* zinc-blende silicon carbide, ε_biax = +1.5% in the (111) plane: GFN1-xTB (tight binding) volume 11.5 Å³/atom; vs measured: unstrained SiC (F-43m): volume = 10.35 Å³/atom (diffraction)
* trigonal ScAgS2 (P3m1, No. 156): PET-MAD-S 1.6 (machine-learned potential) volume 21.0 Å³/atom
* tetragonal SrMgAu5 (I-4m2, No. 119): r2SCAN+D4 volume 19.9 Å³/atom
* LiZn2GaSe4 (I-42m): vdW-DF2 volume 25.4 Å³/atom
* tetragonal ordered In2.5Ga0.5S4 (I-4, No. 82), external pressure of 2 GPa: r2SCAN+SOC volume 22.4 Å³/atom
* orthorhombic Ba2Zn (Amm2, No. 38): MS-B86bl volume 48.1 Å³/atom
* tetragonal HfOS (hafnium oxysulfide) (P4/nmm, No. 129): LDA volume 12.9 Å³/atom
* trigonal Ta5Mo (P-3m1, No. 164): HSE06 volume 17.6 Å³/atom
* full-Heusler FeCo2Sn: PBEsol volume 12.9 Å³/atom
* orthorhombic B4PAsSb2 (Pmm2, No. 25): PBEsol+D4+SOC volume 14.8 Å³/atom
* tetragonal CsAgMgTe2 (I-4m2, No. 119), +1.5% strain applied along the [100] axis: PET-OMat-S (machine-learned potential) volume 35.0 Å³/atom
* Mg3Hg2O5 (Immm): r2SCAN volume 11.7 Å³/atom
* monoclinic Bi3Tl3Se2STe3 (Cm, No. 8): sX-LDA volume 30.7 Å³/atom
* rhombohedral Rb2K2BeAsP (R3m, No. 160), -3% strain applied along the [11-20] axis: PET-OMat-S (machine-learned potential) volume 35.7 Å³/atom
* tetragonal Ag2HgI4 (silver mercury iodide) (P-42m, No. 111): GFN1-xTB (tight binding) volume 38.4 Å³/atom; vs measured: volume = 36.41 Å³/atom (diffraction)
* orthorhombic GaAl2P3 (Imm2, No. 44): GFN1-xTB (tight binding) volume 21.7 Å³/atom
* monoclinic LaAlSeS (Pm, No. 6): r2SCAN volume 23.5 Å³/atom
* rhombohedral arsenic, -2% strain applied along the [11-20] axis: r2SCAN+D3(BJ) volume 21.7 Å³/atom; vs measured: unstrained As (R-3m): volume = 21.33 Å³/atom (78 K, diffraction)
* trigonal BaMgPd2Ag2 (P-3m1, No. 164): AM05 volume 22.3 Å³/atom
* ScMo5 (C2/m): WC volume 16.0 Å³/atom
* AcRhH6 (R-3m), -3% biaxial strain in the (0001) plane: sX-LDA volume 9.2 Å³/atom
* monoclinic Mg3Al3Sb3SO2 (Cm, No. 8): HSEsol volume 21.8 Å³/atom
* rhombohedral PbSnO3 (lead metastannate) (R3m, No. 160): r2SCAN (remark: doubtful: two programs disagree under PBEsol) volume 13.8 Å³/atom; vs measured: PbSnO3 (Fd-3m): volume = 15.39 Å³/atom (diffraction)
* trigonal LiInTe2 (lithium indium telluride) (P-3m1, No. 164), external pressure of 6 GPa: HSE06 volume 23.7 Å³/atom
* orthorhombic ordered In0.25Al0.75P (Pmm2, No. 25): PET-MAD-S 1.6+D3(BJ) (machine-learned potential) volume 21.4 Å³/atom
* Rh6CuNiAl4 (I4/mmm), -0.75% biaxial strain in the (100) plane: HSE06 volume 12.9 Å³/atom
* CuAu-ordered InGaP2 (P-4m2): r2SCAN volume 22.9 Å³/atom
* tetragonal TaNbAl (I4mm, No. 107): r2SCAN+SOC volume 17.4 Å³/atom
* rhombohedral ordered Ba0.5Ca0.5F (R-3m, No. 166), +1.6% strain applied along the [11-20] axis: CAM-B3LYP volume 26.6 Å³/atom
* orthorhombic AlBP2 (Pmn21, No. 31), +1.6% strain applied along the [001] axis: LDA volume 15.5 Å³/atom
* orthorhombic La2P (Pnnm, No. 58): GAM volume 34.5 Å³/atom
* monoclinic Mo2SSe2Te (Pm, No. 6), ε_biax = -1% in the (001) plane: LDA volume 19.7 Å³/atom